DFT results

We ran r2SCAN meta-GGA on trigonal K2PtC2 (P-3m1, #164) (uniaxially strained by +3% along [11-20]) and found that its calculated Eg^dir is 1.054 eV.
When rutile TiO2 (P4_2/mnm, #136) (uniaxially strained by -1% along [100]) is calculated with HSE06 hybrid DFT, the calculated Eg^dir is 3.404 eV. When unstrained TiO2 (rutile, P42/mnm) is measured, the smallest direct gap is 3.2 eV.
When cubic Sn3N4 (I-43d, #220) is calculated with DFT (PBE), the calculated Eg^dir is 0.519 eV. In the lab, Sn3N4 (γ, spinel, Fd-3m) shows a band gap of 1.55 eV.
We ran HSE06 hybrid DFT on cubic Mg3Sb2 (Pn-3m, #224) and found that its calculated Eg^dir is 0.895 eV.
We ran HSE06 hybrid DFT on tetragonal Sr2PbZr3O9 (P4/mmm, #123) (at a pressure of 4 GPa) and found that its calculated Eg^dir is 4.300 eV.
We ran HSE06@PBE on rocksalt SrTe (Fm-3m, #225) ((001) plane strained biaxially by -1.6%) and found that its calculated Eg^dir is 3.125 eV. Experiment gives unstrained SrTe (Fm-3m) a smallest direct gap of 3.6 eV (optical spectroscopy).
When tetragonal La2ZnTi3O10 (I-4m2, #119) ((110) in-plane biaxial strain of +1.6%, no out-of-plane cell relaxation) is calculated with MS2, the calculated Eg^dir is 2.663 eV.
When CaTiO3 (R3m) (on the lattice of SrTiO3) is calculated with r2SCAN+rVV10, the calculated Eg^dir is 3.295 eV. Experiment gives unstrained CaTiO3 (orthorhombic perovskite, Pnma) a smallest direct gap of 3.5 eV (Gamma-Gamma, approximate).
We ran HSE06@PBE on cubic RuTe2 (Pa-3, #205) (remark: doubtful: the step to a band edge, which was taken from another method's bands, may not hold here) and found that its calculated Eg^dir is 0.892 eV.
We ran HSE06@PBE on K2PbSnBr6 (P4/m) (at 4 GPa) and found that its calculated Eg^dir is 0.788 eV.
We ran DFT (PBEsol) on orthorhombic Pb2LaNbO6 (Pmm2, #25) (uniaxial [001] strain of -3%, laterally clamped) and found that its calculated Eg^dir is 1.994 eV.
When hexagonal La2O3 (P-3m1, #164) ((0001) in-plane biaxial strain of +3%, no out-of-plane cell relaxation) is calculated with r2SCANh+D4, the calculated Eg^dir is 5.198 eV. In experiments on La2O3 (C-form, Ia-3), the optical gap is 5.6 eV (film, onset of strong absorption, UV absorption edge).
When orthorhombic SnGeSi6 (Amm2, #38) (uniaxial [010] strain of +1.6%, laterally clamped) is calculated with DFT (PBE) (remark: doubtful: the gap is so narrow that the bands may be crossed or inverted), the calculated Eg^dir is 0.332 eV.
When rhombohedral LuGa2AlS6 (R3, #146) ((0001) in-plane biaxial strain of +4.5%, no out-of-plane cell relaxation) is calculated with HSE06@PBE, the calculated Eg^dir is 1.519 eV.
We ran HSE06 hybrid DFT on orthorhombic GaAlAsSb (Pmm2, #25) and found that its calculated Eg^dir is 1.037 eV.
We ran GW (G₀W₀@PBE) on rhombohedral InAlSb2 (R3m, #160) (uniaxially strained by -2% along [0001]) and found that its calculated Eg^dir is 0.846 eV.
When trigonal MgZn2S3 (P3m1, #156) is calculated with DFT-LDA, the calculated Eg^dir is 2.306 eV.
When delafossite ScCuO2 (R-3m, #166) is calculated with PBE0, the calculated Eg^dir is 4.492 eV. Experimentally, it has an optical gap of 3.88 eV (3-layer polytype, powder, UV-vis absorption spectra).
When orthorhombic In2Al3P2As3 (Imm2, #44) is calculated with HSE06 hybrid DFT, the calculated Eg^dir is 2.113 eV.
When 1T-HfS2 (P-3m1, #164) ((0001) plane strained biaxially by -0.5%) is calculated with HSE06 hybrid DFT, the calculated Eg^dir is 2.705 eV.
We ran DFT (PBEsol) on tetragonal Ca5OSe4 (I4/mmm, #139) (using the Ca5OS4 cell parameters) and found that its calculated Eg^dir is 1.411 eV.
We ran DFT (PBEsol) on YCd4SbO4 (P4/mmm) (at 2.5 GPa) (remark: doubtful: the gap is so narrow that the bands may be crossed or inverted) and found that its calculated Eg^dir is 0.081 eV.
We ran GW (G₀W₀@PBE) on orthorhombic SnO (Cmc2_1, #36) and found that its calculated Eg^dir is 2.047 eV. Measurements on SnO (P4/nmm) find a smallest direct gap of 2.27 eV.
We ran GW (G₀W₀@PBE) on tetragonal RbInS2 (I-42d, #122) (at a pressure of 4.5 GPa) and found that its calculated Eg^dir is 3.108 eV.